First-principles data

Crystal; Symmetry; System; Theory; Remark; Volume [Å³ per atom]; experiment
trigonal Rb2KAt3; P-3m1, #164; -; TM; -; 50; -
tetragonal strontium calcium indium nitride Sr2CaInN; P4/mmm, #123; -; WC; -; 27; -
rhombohedral strontium titanium oxide SrTiO3; R-3, #148; -; r2SCAN meta-GGA; -; 13; SrTiO3 (Pm-3m): volume = 11.91 Å³/atom (diffraction)
cubic niobium oxide NbO; Pm-3m, #221; uniaxial strain ∥ [111]: -0.5%; HSE06 hybrid DFT; -; 12; unstrained NbO (Pm-3m): volume = 12.44 Å³/atom (diffraction)
monoclinic ZnCdSn2P2As2; C2, #5; -; PET-MAD-S 1.6+D3(BJ) (machine-learned potential); -; 25; -
BaCaZn2Ge2; P-3m1; -; r2SCAN meta-GGA; -; 24; -
Li2SOH2; Pmn21; -; DFT (PBEsol); -; 11; -
hexagonal La-Rh-Zn compound LaRh2Zn3; P6/mmm, #191; -; PET-MAD-S 1.6 (machine-learned potential); -; 17; -
orthorhombic Al-Y-Ga-Sn compound AlYGaSn; Pmmm, #47; -; DFT (PBEsol); -; 21; -
YHfNbO6; P-31c; -; vdW-DF3-opt1; -; 13; -
tetragonal ThNBr; P4/nmm, #129; -1.5% (001) biaxial strain; r²SCAN+D3(BJ); -; 21; -
tetragonal yttrium osmium aluminum boride YOs2Al2B; P4/mmm, #123; -; r2SCAN meta-GGA; -; 16; -
orthorhombic niobium silicide Nb5Si; Cmmm, #65; -; DFT (PBEsol); -; 17; -
Li2SnO3; Cmmm; +1.2% uniaxial strain along [100]; PET-OMat-S (machine-learned potential); -; 11; -
orthorhombic Zr-Co-Ag compound Zr2Co2Ag; Immm, #71; -1.5% (001) biaxial strain; PET-OMat-S (machine-learned potential); -; 16; -
rhombohedral Ge5S3Se2; R-3m, #166; -; HSE06 hybrid DFT; -; 21; -
tetragonal Na2AgAsTe4; I-4, #82; -; r2SCAN meta-GGA; -; 33; -
tetragonal cadmium mercury sulfide CdHgS2; P-4m2, #115; external pressure of 2 GPa; optB88-vdW; -; 26; -
Li2MgBr3Cl; Amm2; -; DFT (PBEsol); -; 22; -
trigonal ScInGaAl3P6; P3, #143; -; HSE06 hybrid DFT; -; 22; -
monoclinic Ga3AlNSb3; Pm, #6; -; HSE06 hybrid DFT; -; 23; -
tetragonal CaCu2SiAs; I4mm, #107; -; DFT (PBEsol); -; 16; -
HfZr2MoN4; Pmmm; -; r2SCAN meta-GGA; -; 11; -
cubic magnesium nickel antimonide MgNi2Sb; Fm-3m, #225; -; HSE06 hybrid DFT; -; 14; volume = 13.84 Å³/atom (diffraction)
tetragonal Pd-Cu-Zn compound Pd2CuZn; P4mm, #99; -; r²SCAN+rVV10; doubtful: it relaxed to a cell whose proportions differ from the given one's by over 8%; 13; -
BaPtInSn2; Imm2; -0.8% biaxial strain in the (001) plane; DFT (PBEsol); -; 26; -
Mo2Rh3Ag3; Amm2; -; r²SCAN+SOC; -; 15; -
triclinic GaAsS3Se; P1, #1; -; SevenNet-l3i5 (machine-learned potential); -; 27; -
orthorhombic Pb2GeSi; I212121, #24; -; PET-OMAD-S (machine-learned potential); -; 30; -
tetragonal Au-Ga compound AuGa; I41/amd, #141; -; DFT-LDA; -; 16; AuGa (Pnma): volume = 17.14 Å³/atom (diffraction)
rhombohedral Ge2Bi2Te5; R3m, #160; -; DFT-LDA; -; 30; -
tetragonal CaIr2SiP; I4mm, #107; -; DFT (PBEsol); -; 16; -